Within r2SCAN+rVV10, Zn2GaSbSe2 (P3m1) is found to have a V/N of 24.6 Å³ per atom.
Ba3PbS4 (Pm-3m) was studied in r2SCAN+rVV10, where its hole effective mass in the heaviest direction equals 0.31 m₀, its splitting between the top two valence bands at the VBM equals 0.83 eV, its minimum CB to CB+1 separation ΔE_min around the CBM equals 0.00 eV, its minimum VB1–VB2 splitting over states near the VBM equals 0.71 eV, its splitting between the spin-up and spin-down conduction band minima equals 0.00 eV and its splitting between the spin-up and spin-down valence band maxima equals 0.00 eV.
tetragonal CaSiB5 (#99) was studied in DFT (r2SCAN), where its energy width ΔE of the transparent range above the lowest plasmon resonance equals 0.12 eV, its energy width of the hyperbolic regime equals 0.43 eV, its chroma equals 12, its L* value equals 53, its a* value equals 1 and its b* equals -12.
Within DFT (r2SCAN), matlockite (PbClF) (P4/nmm) is found to have an electronic dielectric constant of 4.29, a lowest optical phonon frequency of 43 cm-1 and a highest Γ-point phonon frequency including LO–TO splitting of 353 cm-1.
orthorhombic BaNi2P4 was studied in DFT (r2SCAN), where its maximum zone-center phonon frequency without the nonanalytic correction equals 459 cm-1, its lowest optical phonon frequency equals 85 cm-1 and its root mean square phonon frequency ω_rms equals 265 cm-1.
tetragonal Be2ZrF8 (#82) was studied in DFT (r2SCAN), where its magnetic moment per atom equals 0.00 μB/atom.
Within hybrid DFT (HSE06), monoclinic AuSeBr (#14) is found to have a computed electronic band gap of 1.41 eV.
orthorhombic cadmium bromide (CdBr2) (#58) was studied in r2SCAN+rVV10, where its V/N equals 28.6 Å³ per atom.
Within DFT (r2SCAN), SmVO4 (I41/a) (remark: without LO-TO splitting) is found to have a highest-frequency Γ mode without LO–TO splitting of 852 cm-1. In experiments on SmVO4 (I41/amd), the highest zone-centre phonon is 877 cm⁻¹ (Raman).
W2TcAlSi5 (I4mm) was studied in time-dependent LDA, where its main peak position of the TDDFT energy-loss function equals 21.7 eV.
tetragonal KInO2 (#122) was studied in DFT (r2SCAN), where its V/N equals 17.9 Å³ per atom.
orthorhombic Na2SiN2 (#60) was studied in DFT (r2SCAN), where its total (electronic + ionic) dielectric constant equals 14.4.
monoclinic barium dititanate (BaTi2O5) (#12) was studied in r2SCAN with independent particles and HSE06's gap, at long wavelengths, where its long-wavelength birefringence in the independent-particle approximation equals 0.029 and its n(0) (IPA) equals 2.18.
Within DFT (PBE), YCuOTe (P4/nmm) is found to have a V/N of 18.9 Å³ per atom.
Within DFT (r2SCAN), cubic RuGe (#221) is found to have a V/N of 13.6 Å³ per atom.
orthorhombic cesium selenocyanate (CsSeCN) (#62) was studied in hybrid DFT (HSE06), where its computed smallest direct gap equals 4.93 eV.
Zr2Nb2MoAl (Ama2) was studied in anisotropic Eliashberg theory in r2SCAN, where its anisotropic Migdal–Eliashberg critical temperature T_c calculated with r²SCAN equals 11.1 K.
tetragonal Au3TlSi (#129) was studied in DFT (r2SCAN), where its mass density equals 12.71 g/cm^3, its cohesive energy E_c equals 3.45 eV atom⁻¹ and its N(E_F) equals 0.228 per eV per atom.
tetragonal Cd2SeCl2 (#119) was studied in r2SCAN+rVV10, where its mass density equals 4.57 g/cm^3 and its cohesive energy E_c equals 2.67 eV atom⁻¹.
3R-molybdenum diselenide (#160) was studied in r2SCAN+D4, averaged at 300 K, where its average effective mass of holes equals 0.90 m₀. In experiments on MoSe2 (P63/mmc), the hole mass is 0.6 m_e (monolayer, 80 K, micro-ARPES).
hexagonal SrCuSb (#187) was studied in DFT (r2SCAN), where its r2SCAN electron-phonon resistivity at room temperature in the lowest-resistivity direction equals 53.68 μΩ·cm, its resistivity ratio of the least conductive to the most conductive direction at the r2SCAN level equals 1.73, its phonon contribution to the resistivity at 77 K (Ziman formula, r2SCAN meta-GGA) equals 12.48 μΩ·cm, its temperature coefficient of resistivity (TCR) due to electron-phonon scattering at room temperature, calculated with r2SCAN equals 0.35 % per K, its τ_Drude (300 K, r2SCAN) equals 23.5 fs and its Drude plasma frequency calculated with r2SCAN equals 1.83 eV.
Within hybrid DFT (HSE06), BaInPbH (P3m1) is found to have a V/N of 27.5 Å³ per atom.
orthorhombic Y2CoTe6 (#38) was studied in r2SCAN+rVV10, from the optical spectrum, where its ω_p,intra equals 4.34 eV.
Within r2SCAN+rVV10, orthorhombic Cs2Hg5Cd (#38) is found to have a mass density of 8.16 g/cm^3, an energy above the lowest-energy combination of other phases of 59 meV/atom, a cohesive energy E_c of 1.01 eV atom⁻¹ and a N(E_F) of 0.57 per eV per atom.
Within r2SCAN+rVV10, NaAsS2 (C2/c) is found to have a total (electronic + ionic) dielectric constant of 63.6.
orthorhombic Zr3CdC (#63) was studied in r2SCAN+rVV10, where its magnetic moment per atom equals 0.00 μB/atom.
Within r2SCAN+D4, Cd2O(SO4) (C2/m) is found to have a formation energy from the elements of -1.46 eV atom⁻¹.
trigonal CaBe2As2 (#164) was studied in an independent-particle absorption spectrum (r2SCAN+rVV10, shifted to HSE06's gap) (remark: by direct transitions alone, 1.21 eV above the indirect gap), where its optical absorption edge taken at α = 1 μm⁻¹ equals 2.46 eV.
monoclinic Na2UTe2O10 (#12) was studied in r2SCAN, of the electrons alone, at long wavelengths, where its refractive index equals 1.883 and its optical anisotropy Δn equals 0.264.
Within DFT (r2SCAN), orthorhombic AgLuSe2 (#19) is found to have a mass density of 7.65 g/cm^3, an energy above the lowest-energy combination of other phases of 6 meV/atom and a cohesive energy E_c of 4.42 eV atom⁻¹. In the lab, AgLuSe2 (P212121) shows a density of 7.64 g/cm³ (orthorhombic, AgErSe2 type, X-ray density).
Within DFT (r2SCAN), Bi2OS2 (P4/nmm) is found to have an ε_elec from r2SCAN of 13.43.
Within hybrid DFT (HSE06), AlBr3 (P21/c) is found to have a computed smallest direct gap of 5.23 eV.